Task: estimate the PBE result for Sc2InN3 (Immm) (-1.2% uniaxial strain along [100]).
Answer: theoretical energy band gap 1.13 eV

Q: What does HSE06 give for MgMnO2 (P3m1, No. 156) (remark: doubtful: the step to a band edge, which was taken from another method's bands, may not hold here)?
A: The theoretical energy band gap is 0.64 eV.

Q: What does PBE give for ordered Ge0.75Si0.25 (R-3m, No. 166)?
A: The theoretical energy band gap is 0.27 eV.

Task: estimate the vdW-DF-C09 result for ordered VS0.5Se1.5 (P3m1, No. 156) (fixed Nb2SSe3 cell).
Answer: theoretical energy band gap 0.00 eV

Task: estimate the HSE06@PBE result for a freestanding sheet of Hf2ZrS3Se3 (uniaxially strained by +0.5% along a shortest lattice vector).
Answer: theoretical energy band gap 1.54 eV

Task: estimate the PBE result for Hf2TiSiO8 (I-4m2, No. 119).
Answer: theoretical energy band gap 3.65 eV

Q: What does PBE+D3(BJ) give for WMoS2Se2 (P3m1, No. 156) (+2.4% shear deformation between [11-20] and [0001])?
A: The theoretical energy band gap is 0.60 eV.
When WMoS2Se2 (alloy, P63/mmc) is measured, the optical gap is 1.74 eV (nanostructure, UV-Vis absorbance).

Task: estimate the PBE result for TiGeO4 (Cmmm, No. 65) (under biaxial strain of -2% in the (100) plane).
Answer: theoretical energy band gap 1.31 eV

Q: What does GW (G₀W₀@PBE) give for β-InSe (P63/mmc, No. 194) (under biaxial strain of +0.8% in the (0001) plane)?
A: The theoretical energy band gap is 0.76 eV.
When InSe (P63/mmc) is measured, the band gap is 1.34 eV (as the energy of the lowest free exciton, at 17 K, by optical absorption, on a single crystal).

Q: What does PBE give for K2TaNbO6 (Fm-3m, No. 225) (under 7.5 GPa)?
A: The theoretical energy band gap is 1.98 eV.
As measured, KTa0.5Nb0.5O3 (alloy) at ambient pressure has a band gap of 3.6 eV.

Q: What does GFN1-xTB (tight binding) give for a freestanding sheet of PtSSe (-3% in-plane biaxial strain)?
A: The theoretical energy band gap is 1.16 eV.

Q: What does HSEsol give for SnBi2Te4 (I-4m2, No. 119) (uniaxial strain ε = -0.5% along [001])?
A: The theoretical energy band gap is 0.00 eV.